ordered Cd₀.₈Hg₀.₂S (space group Imm2, orthorhombic), +3% biaxial strain parallel to (001) by WC (remark: doubtful: it includes the strain energy of another functional's geometry) -> ΔE vs. the undeformed cell 5.829 meV atom⁻¹
KLaHf₂O₆ (space group P4/mmm, tetragonal) by DFT (PBE) -> V/N 14.1 Å³/atom
SrCaZr2O6 (space group I-42m) by WC (remark: doubtful: it includes the strain energy of another functional's geometry) -> formation enthalpy -3.36 eV atom⁻¹
Sn2F3I (space group Cmcm), -0.5% uniaxial strain along [100] by DFT (PBEsol) -> first-shell I bond distance (max.) 3.808 Å, mean strain normal to the load axis 0.151 %
Cd₂AsBr (space group P3m1, trigonal) by PBEsol+D3(BJ) -> V/N 29.2 Å³/atom
GeSiCSn (space group P3m1, trigonal) by MS2 -> electronic DOS in a window of about ±0.2 eV centered on the Fermi energy 0.042 states/eV per atom
Co3In2S2 (space group R-3m) by DFT (PBEsol) -> a-axis lattice constant 5.237 Å, c 13.38 Å, mass density 7.375 g/cc, ⟨dNN⟩ 2.279 Å; vs measured: a = 5.317, c = 13.656 Å (powder XRD)
ZrOs₂ (space group P6₃/mmc, hexagonal) by DFT (PBEsol) -> electronic DOS in a window of about ±0.4 eV centered on the Fermi energy 0.892 states/eV per atom
In3GaSbAs3 (space group Pmm2), +2% biaxial strain in the (001) plane, other dimensions held by DFT (r2SCAN) -> ⟨dNN⟩ 2.654 Å, minimum first-shell distance around As 2.574 Å, first-shell As bond distance (max.) 2.688 Å
nevskite (bismuth monoselenide) by r2SCAN+D4 -> stiffness matrix element C44 19.69 GPa, ν_VRH 0.280
cubic Ba2BiTaO6 (space group Fm-3m) by PET-MAD-S 1.6 (machine-learned potential) -> isotropic shear modulus μ (Hill approximation) 61.44 GPa, Young's modulus E in the Hill approximation 159.3 GPa, stiffness matrix element C11 272.2 GPa, stiffness matrix element C12 59.68 GPa, stiffness matrix element C44 41.86 GPa, ν_VRH 0.297
MgZnSi2N4 (space group Pc), at 5 GPa by DFT-LDA -> hole effective mass mh* harmonically averaged over directions 1.116 mₑ
MoNi (space group P4/mmm, tetragonal) by DFT (PBEsol) -> wavenumber of the lowest-lying optical phonon at the Brillouin zone centre (negative if imaginary) 184.4 1/cm
AuCd (space group P6̄m2, hexagonal) by PW91 -> electronic DOS in a window of about ±0.2 eV centered on the Fermi energy 0.305 states/eV per atom
rock-salt calcium monoselenide (space group Fm3̄m, cubic), uniaxial [110] strain of +0.75% by DFT (PBEsol) (remark: doubtful) -> electron band mass 0.38 mₑ
ordered Sn₀.₅Ge₀.₅S (space group R3̄m, rhombohedral) by PET-MAD-S 1.6 (machine-learned potential) -> isotropic shear modulus μ (Hill approximation) 32.96 GPa, Young's modulus E in the Hill approximation 82.78 GPa, stiffness matrix element C11 96.55 GPa, stiffness matrix element C12 28.35 GPa, stiffness matrix element C13 43.42 GPa, stiffness matrix element C33 84.88 GPa
MnP-type platinum monogermanide (space group Pnma, orthorhombic), uniaxial [010] strain of -2% by PET-OMAD-S (machine-learned potential) -> V/N 16.1 Å³/atom; vs measured: unstrained PtGe (Pnma): volume 16.14 Å³/atom (diffraction)
AgAuSn₆Bi₂ (space group P2, monoclinic) by DFT-LDA -> formation enthalpy -0.01 eV atom⁻¹
silver hydrogen difluoride (space group R3̄m, rhombohedral), keeping the NaHF₂ lattice by DFT (PBE) (remark: without LO-TO splitting) -> highest Γ-point phonon frequency 1735 1/cm
InGa2AlSb4 (space group Cm), at 4.5 GPa by DFT-LDA -> V/N 27.6 Å³/atom
ordered MoS₀.₅Se₁.₅, free-standing 2D crystal by DFT-LDA (remark: doubtful) -> ionization energy 5.86 eV
K₃Cl₂Br (space group P6̄m2, hexagonal), P6̄m2 chemical order, 19% hetero-pairs by DFT (PBE) -> V/N 33.9 Å³/atom
delta-TiH2 (space group Fm-3m), at 4.5 GPa by rev-vdW-DF2 -> electronic DOS in a window of about ±0.2 eV centered on the Fermi energy 0.564 states/eV per atom, average vF 1.948 10⁵ m/s
PtRu2GaAl2 (space group Cmmm), at 10 GPa by DFT (r2SCAN) -> calculated Eg 0.00 eV
ZrPb₃C₄ (space group Pm, monoclinic), at a pressure of 3 GPa by DFT (PBEsol) -> V/N 16.1 Å³/atom
BaMgS₂ (space group R3̄m, rhombohedral) by DFT (PBE) (remark: without LO-TO splitting) -> highest Γ-point phonon frequency 257 1/cm
ordered Si₀.₅Ge₀.₅ (space group P2₁/m, monoclinic), (001) plane strained biaxially by +2.4%, remaining dimensions unchanged by CHGNet 0.3.0 (machine-learned potential) -> ΔE vs. the undeformed cell 8.523 meV atom⁻¹, mean in-plane normal stress in the tension-positive convention 2.341 GPa
magnesium monoxide, at a pressure of 3 GPa by DFT (PBE) -> calculated minimum direct band gap 4.663 eV; vs measured: MgO (Fm-3m) at ambient pressure: band gap 7.8 eV (direct)
CdGeAs4P2 (space group P-6m2) by DFT (PBEsol) -> electronic DOS in a window of about ±0.2 eV centered on the Fermi energy 0.421 states/eV per atom
ordered AgCl₀.₂₅I₀.₇₅ (space group Cm, monoclinic), at a pressure of 0.5 GPa by DFT (PBEsol) -> a-axis lattice constant 16.33 Å, b-axis length 4.501 Å, c 7.640 Å, mass density 5.651 g/cc, ⟨dNN⟩ 2.675 Å, avg. NN distance at the Ag site (4 neighbors) 2.732 Å
2H-stannic sulfide (space group P3̄m1, trigonal), -1.6% biaxial strain parallel to (0001) by PBE+D3(BJ) -> εzz (z normal to the (0001) plane) 1.343 %
Mn3CuAs2 (space group P4mm), +1.2% uniaxial strain along [110] by PET-OMat-S (machine-learned potential) -> ΔE vs. the undeformed cell 1.004 meV atom⁻¹, uniaxial stress (+ tensile, − compressive) 1.907 GPa